LaY₃Al₈ (P4̄m2) | MS2 | density of states within about 0.4 eV of the Fermi level: 0.496 states/eV per atom
Pb₂HfTiO₆ (Pmm2), neutral Ti-on-Pb antisite defect, supercell size: 30 atoms, reference: pure elements | PET-OMat-S (machine-learned potential) | formation energy: -1.26 eV
CdCl₂ (cadmium chloride) (R3̄m), nanosheet, 5L | PBEsol+D3 | calculated smallest direct gap: 3.514 eV; vs measured: bulk CdCl2 (R-3m): band gap = 6.4 eV (single crystal, near-normal-incidence reflectance)
monoclinic HfO2 (P21/c), (001) surface, 10.5 Å film | PW91 | electron affinity: 2.87 eV; vs measured: HfO2 (phase not stated): electron affinity = 2.7 eV
beta-stannous fluoride(001) surface (P2₁2₁2₁), 8.2 Å thick | GGA-PBEsol | electron affinity: 2.17 eV
TaWTe4 (P-6m2), Cr substituting for W, 1 in 4 | rev-vdW-DF2 (remark: doubtful) | substitution energy: 0.08 eV
Sc₂InGaO₆ (R3) | rVV10 | volume: 11.9 Å³ per atom
AgCu₇O₄ (P2/m), substitutional N on the O site (4-fold site), site fraction 1/8 | GGA-PBEsol | lattice constant a: 4.297 Å | lattice constant b: 5.724 Å | lattice constant c: 6.452 Å | mean distance from the doped site to its 4 nearest neighbours: 1.797 Å | change in volume per atom: -0.352 %
A15 Mo3Si (Pm-3n) | GGA-PBE | density: 8.866 g/cm³ | mean distance to the nearest neighbour: 2.527 Å | lattice constant a: 4.910 Å | mean distance from Mo to its 14 nearest neighbours: 2.853 Å; vs measured: density = 8.968 g/cm³ (X-ray), a = 4.9 Å (A15)
ZnSiCS (R3m), sheet, 3 layers | vdW-DF-C09 | density of states within about 0.2 eV of the Fermi level: 0.216 states/eV per atom
TaPbS₂(112̄0) surface (P6₃/mmc), 6.6 Å thick | DFT-LDA | calculated band gap: 0.00 eV; vs measured: bulk TaPbS2 (P63/mmc): band gap = 0 eV (a metal, no gap)
In4AlP2As3 (R3m), (11-20) surface, 4.2 Å film | r²SCAN | ionization energy: 5.59 eV
rock-salt rubidium hydride(110) surface (Fm3̄m), 6.3 Å thick | revPBE+D3(BJ) | ionization energy: 2.61 eV
SnSiO₄ (Cmmm) | PBE0@PBE | calculated widest gap near the Fermi level: 4.769 eV | calculated gap between filled and empty levels: 4.769 eV
FeAlO₃ (R32) | HSE | calculated widest gap near the Fermi level: 3.960 eV | calculated gap between filled and empty levels: 3.960 eV | largest spin moment on one atom: 3.932 μB
TaNbN (P3m1), (11-20) surface, 4.6 Å film | PET-MAD-S 1.6 (machine-learned potential) | surface energy: 2.88 J/m²
AlGaO₃ (R32), neutral H interstitial, supercell size: 40 atoms, reference: pure elements | GGA-PBEsol | formation energy: 3.21 eV
Ga2Te5 (I4/m), (100) surface, 11.8 Å film | SevenNet-l3i5 (machine-learned potential) | surface energy: 0.09 J/m²
ZnSiSb₂(112̄0) surface (P3m1), 6.5 Å thick | DFT-LDA | density of states within about 0.2 eV of the Fermi level: 0.459 states/eV per atom
Al₂Cu (P3̄m1), neutral native Cu interstitial, periodic cell with 27 atoms | GGA-PBE | largest shift of a host atom: 0.311 Å
Nb₅Se₄ (I4/m), neutral native Nb interstitial, periodic cell with 27 atoms | GGA-PBEsol | largest shift of a host atom: 0.265 Å
TiGeO₄ (Cmmm) | GGA-PBEsol (remark: doubtful) | static dielectric constant: 66.5
Sc8AlGaN10 (R-3m) | GGA-PBE | volume: 11.0 Å³ per atom
La₂CeIr₉ (R3m) | r²SCAN | density: 16.22 g/cm³ | mean distance to the nearest neighbour: 2.754 Å | lattice constant a: 5.359 Å | lattice constant c: 26.51 Å | mean distance from La to its 16 nearest neighbours: 3.283 Å | mean distance from Ce to its 16 nearest neighbours: 3.262 Å
ScNbP₂Br₂ (Pm), nanosheet, 3L | PBE+D3(BJ) (remark: doubtful) | ionization energy: 5.63 eV
cubic gallium antimonide, substitutional S on the Sb site, site fraction 1/16 | GGA-PBEsol | lattice constant a: 6.094 Å | mean distance from the doped site to its 4 nearest neighbours: 2.509 Å | change in volume per atom: -0.901 %
Cs₂PbCdBr₆ (P4/mmm) | GGA-PBEsol | volume: 36.8 Å³ per atom
Bi3SbTe6, neutral Bi vacancy (site 1 of 3) in a sheet, 20-atom cell | GGA-PBE (remark: doubtful: the cell, or its vacuum, may be too small for this result) | height between the outermost atoms: 8.154 Å | mean outward shift of the defect site's first shell of neighbours: 0.260 Å | largest shift of a host atom: 2.540 Å
CrB4 (Immm), (110) surface, 4.8 Å film | r²SCAN+rVV10 (remark: doubtful) | surface energy: 2.82 J/m²
Ga₃AsBi₂(010) surface (Imm2), 19.4 Å thick | GGA-PBE | density of states within about 0.2 eV of the Fermi level: 0.043 states/eV per atom
Pt₁₂Pd₂Au (C2/m) | GGA-PBE | formation energy: 0.00 eV per atom
GeSb₂S₄ (R3m) | rev-vdW-DF2 | calculated widest gap near the Fermi level: 0.210 eV | calculated gap between filled and empty levels: 0.210 eV